Calculated properties

Compound, Space group, Method, Remark, Result, observed
CaSc2HfO6, R-3, PBEsol, without LO-TO splitting, maximum zone-center phonon frequency (no LO-TO splitting) 633 1/cm, -
V2AlC (vanadium aluminum carbide), R3m, r2SCAN, -, ΔEf -0.60 eV/atom, "V2AlC (P63/mmc): formation enthalpy = -188.3 kJ/mol, or -0.4879 eV/atom (298 K, from measured equilibrium temperature)"